Simulation summary

Al1 Cu1 Se1 Te1 in I2_12_12_1, No. 24, Sb incorporated on the Se sublattice (Sb_Se), substituted fraction x = 1/8 | hybrid DFT (HSE06) | calculated max. energy gap near EF 1.419 eV | calculated highest occupied to lowest unoccupied eigenvalue gap 0.000 eV
Nb5 S2(110) slab in I4/mmm, No. 139, film thickness 4.7 Å | BLYP (remark: doubtful: it includes the strain energy of another functional's geometry) | specific surface energy 1.07 J m⁻²
Hg1 S2 Te3 Zn4(11-20) slab in R3m, No. 160, film thickness 6.2 Å | r²SCAN+rVV10 | CBM depth below vacuum 3.69 eV
Pd2AuGa2 in P4/mbm | r²SCAN+SOC | mean density of states in a window of roughly ±0.4 eV centred on EF 0.289 states/eV per atom
Si4 Zr5 in P6_3/mcm, No. 193, neutral Zr vacancy (V_Zr) (7-fold site), simulation box of 36 atoms | HISS | mean density of states in a window of roughly ±0.4 eV centred on EF 0.416 states/eV per atom
rhombohedral tungsten disulfide, ultrathin sheet, 2L | HSEsol | calculated band gap 1.86 eV; vs expt.: WS2 (R3m): optical gap = 2.02 eV (film, 1 layer, photoluminescence band centre)
Y5AuTe4, (001) film, about 9 Å thick (on the ordered crystal's own axes) | optB88-vdW | WF 3.43 eV
LiCd2InTe4 in I-42m, Mg substituting for In, 1 in 4 | PET-OMat-S (machine-learned potential) | ΔE_sub -0.45 eV
UO2F2 (uranyl fluoride) in R-3m, No. 166, ultrathin sheet, 2L | rVV10+SOC | mh* (harmonic average over directions) 4.351 m_0
Au1 Cu4 U1 in F-43m, No. 216 | DFT (PBEsol) (remark: not the ground state) | mean density of states in a window of roughly ±0.4 eV centred on EF 1.435 states/eV per atom | spin polarization P close to the Fermi level 70.08 % | highest spin moment of any atom 1.316 μB
Cd1 S2 Te2 Zn3 in R3m, No. 160, Al incorporated on the Zn sublattice (Al_Zn) (next to 1 S and 3 Te), substituted fraction x = 1/12 | DFT (r2SCAN) | length of lattice vector a 4.160 Å | lattice parameter c 41.23 Å | mean distance between the dopant and its 4 nearest neighbours 2.528 Å | per-atom volume change ΔV/V0 1.666 %
N2 Y1 Zr1 in R-3m, No. 166, Ti incorporated on the Zr sublattice (Ti_Zr), substituted fraction x = 1/7 | hybrid DFT (HSE06) | mean density of states in a window of roughly ±0.4 eV centred on EF 0.197 states/eV per atom
Pd2NiAu in P4/mmm, (110) surface, 3.9 Å film | DFT (PBEsol) | net magnetization 0.38 μ_B/atom
SrFe2In3 in Cmcm, Ru substituting for Fe, 1 in 8 | DFT (PBEsol) (remark: not the ground state) | ΔE_sub -0.31 eV
Ca1 F6 Mn1(100) slab in C2/m, No. 12, film thickness 11.7 Å | r²SCAN+rVV10 | highest spin moment of any atom 2.550 μB
Al1 Cs1 Te2 in C2/c, No. 15 | PET-OMAD-S (machine-learned potential) | VRH shear modulus G 4.71 GPa | Hill-averaged Young's modulus 12.35 GPa | polycrystalline Poisson's ratio ν (Hill average) 0.312 | longitudinal wave velocity of the polycrystalline aggregate 1.986 km/s | transverse wave speed cT in a polycrystalline solid 1.038 km/s | Debye characteristic temperature from elastic data 101.5 K
LiCu2Si in Fm-3m | DFT (PBEsol) | mean density of states in a window of roughly ±0.4 eV centred on EF 0.213 states/eV per atom
Ga8 Se5 Te3 in P3m1, No. 156 | r²SCAN+D3(BJ) | formation energy from the elements -0.55 eV/atom
Al1 Pd5 Pt2 in Pbam, No. 55, neutral Al vacancy (V_Al), simulation box of 32 atoms | hybrid DFT (HSE06) | mean density of states in a window of roughly ±0.4 eV centred on EF 0.756 states/eV per atom
Ca1 Cu2 O4 in Pmna, No. 53, Zn incorporated on the Cu sublattice (Zn_Cu), substituted fraction x = 1/8 | WC | total magnetization of the cell 1 μB | highest spin moment of any atom 0.207 μB
Nb2CoRuAl in C2/c | DFT (r2SCAN) | average nearest-neighbor distance around Co (CN = 10) 2.630 Å | average nearest-neighbor distance around Ru (CN = 10) 2.654 Å
Rb2 S4 Sc1 Y1 in P-3m1, No. 164 | hybrid DFT (HSE06) | calculated direct band gap 3.718 eV | mh* (harmonic average over directions) 0.644 m_0
Te4 Ti5 in I4/m, No. 87, Mn incorporated on the Ti sublattice (Mn_Ti) (12-fold site), with 10% manganese | PBEsol+DMFT | largest paramagnetic-state d-shell local moment at long times 2.867 μB | largest unscreened (instantaneous) d-shell local moment 3.173 μB
Li3Al2GaS6 in Cm | DFT (r2SCAN) | Debye characteristic temperature from elastic data 351.0 K